DFT results

With GGA-PBEsol, we obtain for hexagonal HfGa2 in P6/mmm, No. 191 a formation energy of -0.38 eV atom⁻¹. With rVV10, we obtain for trigonal Ag2Ga2STe3 in P3m1, No. 156 a mean density of states in a window of roughly ±0.2 eV centred on EF of 0.744 states/eV per atom. With r²SCAN, we obtain for MgAl2S4 in P-42m a formation energy of -1.40 eV atom⁻¹. Calculations on monoclinic Ba2ZnO2BrCl in Cm, No. 8 with TPSS (remark: doubtful: it includes the strain energy of another functional's geometry) yield an excess enthalpy over a mechanical mixture of C2/m Ba2ZnO2Cl2 and C2/m Ba2ZnO2Br2 of 3.624 meV/atom. Calculations on Mo3WO12 in Pm with MVS yield a computed band gap Eg of 1.83 eV. With r²SCAN+SOC, we obtain for monoclinic HfNb2TiC4 in P2/m, No. 10 a formation energy of -0.90 eV atom⁻¹. Calculations on HfZrCS in R3m with r²SCAN yield a volume of 15.2 Å³ per atom. Calculations on monoclinic CdBiS2I in C2/m, No. 12 (at the lattice parameters of MgBiS2I) with HSE yield a computed direct band gap of 2.470 eV. Calculations on gray antimony (Sb) (+3% (10-10) biaxial strain, out-of-plane dimension fixed) with r²SCAN yield an average nearest-neighbor distance ⟨dNN⟩ of 2.931 Å, a shortest Sb–neighbor distance in the first coordination shell of 2.931 Å and a maximum first-shell Sb–neighbour separation r_max of 3.594 Å. Calculations on tetragonal ZrTiZn in I4mm, No. 107 with LDA yield a volume of 17.2 Å³ per atom. Calculations on Cs2Rb2AuI3 in Cmmm with r²SCAN yield a density of 4.002 g/cc, an average nearest-neighbor distance ⟨dNN⟩ of 3.703 Å, a unit-cell edge length a of 10.56 Å, a b-axis lattice constant of 15.13 Å, a lattice constant c of 5.270 Å and a mean separation ⟨d⟩ between iodine and its 6 closest neighbors of 3.773 Å. With optPBE-vdW, we obtain for hexagonal YRu in P63/mmc, No. 194 (remark: without LO-TO splitting) a highest-frequency Γ mode without LO–TO splitting of 303 cm⁻¹. With HSE, we obtain for tetragonal Pb2FeNbO6 in P4/mmm, No. 123 a lowest q = 0 optical phonon frequency ν_opt (minus sign if imaginary) of -178.0 cm⁻¹. Calculations on wurtzite CdS in P63mc with PET-OMat-S+D3(BJ) (machine-learned potential) yield an average lattice thermal conductivity at 300 K of 12.82 W/mK, a lattice thermal conductivity perpendicular to the c axis at 300 K of 12.02 W/mK, a lattice thermal conductivity parallel to c (300 K) of 14.42 W/mK and a directionally averaged lattice thermal conductivity at 300 K without isotope scattering of 13.47 W/mK. In the lab, CdS (P63mc) shows a thermal conductivity of 0.2 W/(cm K) (300 K), a thermal conductivity of 14 W/(m K) (greenockite, in the basal plane) and a thermal conductivity of 20 W/(m K) (along c, 300 K). With LDA, we obtain for tetragonal HfZrZn2 in P4mm, No. 99 a volume of 16.8 Å³ per atom. Calculations on monoclinic Sc2SSeTe in P21/m, No. 11 with evGW0@r²SCAN yield a computed direct band gap of 1.944 eV. Calculations on orthorhombic ZrW3B4 in Pmm2, No. 25 with GAM yield a mean density of states in a window of roughly ±0.2 eV centred on EF of 0.328 states/eV per atom. With HSE03, we obtain for tetragonal Ni4Zn3Al in I4/mmm, No. 139 (at a pressure of 2.5 GPa) a computed band gap Eg of 0.00 eV. With HSE06+BSE, we obtain for RbAsF4 in C2 a binding energy E_bind of the lowest momentum-direct exciton of 2.245 eV, a lowest optically allowed excitonic transition energy of 4.052 eV and a refractive index at 589 nm including excitonic effects of 1.615. With r²SCAN, we obtain for InAl5P6 in R3 a formation energy of -0.68 eV atom⁻¹. Calculations on rhombohedral CaCe2ZrO6 in R-3, No. 148 with MACE-MPA-0 (machine-learned potential) yield a formation energy of -3.37 eV atom⁻¹. With GGA-PBEsol, we obtain for hexagonal NaBeAs in P-6m2, No. 187 a volume of 18.9 Å³ per atom. When NaBeAs (P63/mmc) is measured, the volume is 18.85 Å³/atom (diffraction). With r²SCAN, we obtain for trigonal Cd4Bi in P-3m1, No. 164 (remark: without LO-TO splitting) a highest-frequency Γ mode without LO–TO splitting of 133 cm⁻¹. Calculations on tetragonal RbKCdO2 in I4mm, No. 107 with GGA-PBEsol yield an elastic modulus C13 of 23.70 GPa, an elastic modulus C33 of 82.67 GPa, an elastic modulus C44 of 9.08 GPa, a νH of 0.309, a polycrystalline P-wave velocity of 3.432 km s⁻¹ and a transverse sound velocity vt of the polycrystalline aggregate of 1.803 km s⁻¹. With PBEsol+DMFT, we obtain for VSi2 in Cmcm (on the lattice of TiSi2) a largest persistent d-electron local moment in the paramagnet of 0.272 μ_B, a largest instantaneous d-shell moment m_inst of 1.864 μ_B and a m*/m_band of 1.263. With r²SCAN, we obtain for monoclinic Pb5SnS2Te4 in Pm, No. 6 (-2.4% isotropic strain within the (100) plane) a lowest q = 0 optical phonon frequency ν_opt (minus sign if imaginary) of 30.71 cm⁻¹. Calculations on orthorhombic Be2Hg2STe3 in Pmm2, No. 25 (-2% isotropic strain within the (001) plane) with r²SCAN0 yield a computed band gap Eg of 1.82 eV. Calculations on triclinic BaBSe3 in P1, No. 1 with mBEEF yield a computed band gap Eg of 1.81 eV. Calculations on LiMnO2 in P2/c with LDA yield a largest atomic spin magnetic moment of 3.209 μ_B. In experiments on LiMnO2 (Pmmn), the ordered moment is 3.69 μB (for Mn, 11 K, neutron powder diffraction). Calculations on tetragonal Al5P4As in I-4m2, No. 119 (uniaxial [100] strain of -1.2%) with PET-OMAD-S (machine-learned potential) yield a strain-induced change in total energy of 1.118 meV/atom and a longitudinal stress in uniaxial tension (+) or compression (−) of -1.393 GPa. With r²SCAN, we obtain for triclinic HfScAu8Zn2 in P-1, No. 2 (at a pressure of 1.5 GPa) (remark: without LO-TO splitting) a highest-frequency Γ mode without LO–TO splitting of 235 cm⁻¹. With GGA-PBEsol, we obtain for tetragonal TaRu5Si4 in P4/mmm, No. 123 (-0.75% isotropic strain within the (110) plane) a mean density of states in a window of roughly ±0.2 eV centred on EF of 0.354 states/eV per atom and an average in-plane stress (tensile positive) of -3.223 GPa.